formula	space group	observed	functional	cell volume per atom [Å³ per atom]
Pd3Ge2	Cmcm	-	r²SCAN+rVV10	15.6
InMgGd	No. 189	-	DFT-r2SCAN	25.9
Hf2(CN2)N2	P-3m1	-	r²SCAN+rVV10	12.2
InCsS2	No. 15	-	DFT-r2SCAN	32.4
AuBaSi	No. 187	-	DFT-r2SCAN	27.2
Nb4Cu2O11	No. 9	-	DFT-r2SCAN	12.4
Ca5Au2N4	P4/ncc	-	DFT-r2SCAN	18.8
Ba2PdZn	R3m	-	r²SCAN+rVV10	37.1
BaDyCuTe3	Cmcm	-	r²SCAN+rVV10	30.7
HgGaSbTe	R3m	-	HSEsol	30.8
scheelite-type WBaO4	-	-	r²SCAN0	16.7
InSbBr6	No. 5	-	r²SCAN+rVV10	32.3
VCa3N3	No. 63	volume = 16.02 Å³/atom (diffraction)	DFT-r2SCAN	15.8
ScPaSe4	R-3m	-	r²SCANh	24.8
NdCsO2	No. 194	volume = 20.03 Å³/atom (diffraction)	DFT-r2SCAN	20.2
InVNbC	No. 186	-	DFT-PBEsol	14.2